hybrid DFT (HSE06) run on Mg3Y2Au4 (space group P-3m1) finished: calculated electronic band gap = 0.00 eV
hybrid DFT (HSE06) run on wolframite-type ScNbO4 (space group P2/c), Mn substituting for Nb, 1 in 4 finished: calculated widest DOS gap near the Fermi level E_F = 2.449 eV, calculated HOMO-LUMO energy gap ΔE_HL = 0.761 eV, total spin magnetic moment of the cell = 2 Bohr magnetons, maximum spin magnetic moment on a single atom = 2.440 Bohr magnetons; vs experimental value: ScNbO4 (P2/c): optical gap = 4.8 eV (from a fit with excitons, not a Tauc plot, at room temperature, by diffuse reflectance, on a powder)
DFT (PBEsol) run on tetragonal MgSc2Ru4Al (space group P4/mmm, no. 123), neutral missing Mg atom, supercell of 32 atoms finished: N(E) within ~0.4 eV of E_F = 1.033 states/eV per atom
DFT (PBEsol) run on orthorhombic TaRu6Ga5(010) surface (space group Cmmm, no. 65), 19.2 Å thick layer finished: vacuum work function = 4.75 eV
hybrid DFT (HSE06) run on orthorhombic Y4Ga3Al (space group Pmm2, no. 25), neutral missing Y atom (next to 2 Al and 5 Ga), supercell of 32 atoms finished: N(E) within ~0.4 eV of E_F = 0.565 states/eV per atom
GFN1-xTB (tight binding) run on SnSi5C4Ge2 (space group Pmm2), As substituting for C (site 1 of 4), 1 in 16 finished: N(E) within ~0.4 eV of E_F = 0.087 states/eV per atom
HISS run on orthorhombic SrSnS3 (space group Cmcm, no. 63), neutral S interstitial, supercell of 30 atoms finished: calculated widest DOS gap near the Fermi level E_F = 1.615 eV, calculated HOMO-LUMO energy gap ΔE_HL = 1.615 eV
hybrid DFT (HSE06) run on NiCo2O4 (space group Imma), neutral Co-on-Ni antisite, 28-atom cell (remark: doubtful) finished: total spin magnetic moment of the cell = 13 Bohr magnetons, maximum spin magnetic moment on a single atom = 2.672 Bohr magnetons
DFT (PBEsol) run on Ba2Sr2Zn, film with its surfaces parallel to the (001) planes, ~13 Å thick, indexed on the ordered crystal's axes, outermost Sr replaced by La finished: vacuum work function = 2.80 eV
DFT (PBEsol) run on monoclinic Cs2SnSb2 (space group C2/c, no. 15), Se dopant on a Sb site, site fraction 1/12 finished: substitution energy = -0.75 eV
HSE06@PBE run on CsAgCl2, film with its surfaces parallel to the (001) planes, thickness: approx. 11 Å finished: electron affinity = 2.27 eV
hybrid DFT (HSE06) run on monoclinic ZrPtSi2 (space group P21/m, no. 11), neutral Si interstitial, pure-element reservoirs, 32-atom supercell (remark: doubtful: it includes the strain energy of another functional's geometry) finished: formation energy = 3.76 eV
hybrid DFT (HSE06) run on In2MnZnF6 (space group Fm-3m), Cd substituting for Zn, 1 in 4 finished: total spin magnetic moment of the cell = 20 Bohr magnetons, maximum spin magnetic moment on a single atom = 4.469 Bohr magnetons
TASK run on Hf3Pd2In3 (space group P-62m), (10-10) surface, 6.4 Å film finished: N(E) within ~0.2 eV of E_F = 0.669 states/eV per atom
vdW-DF run on Ba2MgSn6 (space group P-3m1) (remark: doubtful: it includes the strain energy of another functional's geometry) finished: enthalpy of formation = -0.42 eV atom⁻¹
DFT (r2SCAN) run on tetragonal Y3Al2 (space group P4/mbm, no. 127), neutral missing Y atom (6-fold site), supercell of 30 atoms finished: N(E) within ~0.4 eV of E_F = 1.085 states/eV per atom
r²SCAN+rVV10 run on monoclinic PdGeSe3 (space group C2/m, no. 12), Cl dopant on a Se site (site 1 of 3), site fraction 1/18 finished: substitution energy = 0.35 eV
DFT (PBEsol) run on TaPd7 (space group C2/m), neutral Pd vacancy (next to 8 Pd and 4 Ta), 32-atom cell, Pd-rich finished: formation energy = 1.93 eV
DFT (r2SCAN) run on cubic ScCo4Zn (space group F-43m, no. 216), neutral Co on the Sc site, supercell of 24 atoms finished: average displacement of first-nearest-neighbor atoms away from the defect site = -0.056 angstrom, maximum host-atom displacement Δr_max = 0.075 angstrom
r²SCAN+D3(BJ) run on RbZnP (space group P-6m2) finished: harmonic mean of the directional hole effective masses = 0.261 m0
DFT (PBEsol) run on trigonal MgCd3Se4 (space group P3m1, no. 156), neutral missing Mg atom, supercell of 32 atoms (remark: doubtful: the moment doesn't fit the electron count, so bands are partly filled on this k-mesh) finished: calculated widest DOS gap near the Fermi level E_F = 0.867 eV, calculated HOMO-LUMO energy gap ΔE_HL = 0.000 eV
revTPSS run on rhombohedral SnGeBi2Te5 (space group R3m, no. 160), In dopant on a Sn site, site fraction 1/4 finished: calculated HOMO-LUMO energy gap ΔE_HL = 0.000 eV
r²SCAN+rVV10 run on Ca3InN3 (space group Cmcm), (001) surface, 7.5 Å film finished: ionization potential = 3.72 eV
r²SCAN+D3(BJ) run on monoclinic Sn2Pt2S7Se (space group Pm, no. 6), Cl dopant on a S site (site 7 of 7), site fraction 1/14 finished: total spin magnetic moment of the cell = 1 Bohr magnetons, maximum spin magnetic moment on a single atom = 0.404 Bohr magnetons